1. SnGeO4 (Cmmm), (100) surface, 6.5 Å film: RPBE (remark: doubtful: it includes the strain energy of another functional's geometry) surface energy γ 0.60 J m⁻²
2. TaNbP2 (Imm2), (010) surface, 10.0 Å film: PBE work function Φ 4.68 eV
3. wurtzite MgO (P6₃mc), (112̄0) slab, thickness t = 6.6 Å: vdW-DF-C09 (remark: doubtful: it includes the strain energy of another functional's geometry) surface energy γ 1.71 J m⁻² [observed: MgO (Fm-3m): surface energy 1.2 J/m² (single crystal, solid-vapour)]
4. PbSnSeTe (R3m), (11-20) surface, 4.4 Å film: LDA ionisation energy 4.92 eV
5. GaIn₃Te₂Se₂ (Cm), nanosheet, 1 monolayer: PBE+D3(BJ) formation enthalpy -0.30 eV per atom
6. WTiSi₄ (F222): r²SCAN lattice parameter a 4.658 Å, b 8.278 Å, length of lattice vector c 8.514 Å
7. Hf₂AgLaO₆ (Pmn2₁): HSEsol calculated largest energy gap near the Fermi level 4.227 eV, calculated highest occupied to lowest unoccupied eigenvalue gap 4.227 eV
8. GaCo₃ (P6₃/mmc): SevenNet-l3i5 (machine-learned potential) atomic volume 11.4 A^3/atom
9. TlCu₂Te₂ (I4/mmm), Mn_Cu center, 1 out of 10: LDA near-Fermi-level density of states (DOS, window half-width ≈ 0.4 eV) 0.376 states/eV per atom, degree of spin polarisation around EF 5.58 %, total magnetic moment per cell 3.978 μB, largest on-site spin moment 4.168 μB
10. In₃P₂As (Imm2), (010) slab, thickness t = 18.9 Å: HSE06@PBE calculated lowest direct bandgap 1.189 eV
11. ordered Sc₀.₅In₀.₅N (R3̄m), (112̄0) slab, thickness t = 6.5 Å: PBE surface energy γ 1.83 J m⁻²
12. ordered Hf₀.₅Ti₀.₅N (C2/m), (010) slab, thickness t = 13.9 Å: PET-OMAD-S (machine-learned potential) surface energy γ 2.81 J m⁻²
13. Ru₂TaTi (Fm3̄m): PBEsol atomic volume 14.8 A^3/atom
14. BN (P6̄m2), Ge_B center (site 2 of 2), 1 out of 18: LDA calculated largest energy gap near the Fermi level 2.091 eV, calculated highest occupied to lowest unoccupied eigenvalue gap 0.421 eV [observed: undoped BN (P-6m2): optical gap 6.04 eV (deep-UV cryogenic micro-photoluminescence of the exciton)]
15. HfCo₂Si₂ (I4/mmm), (100) slab, thickness t = 3.7 Å: PBEsol work function Φ 4.76 eV
16. Y₂CO (R3̄m), Cl_O center, 1 out of 7: SevenNet-l3i5 (machine-learned potential) energy of substitution 2.90 eV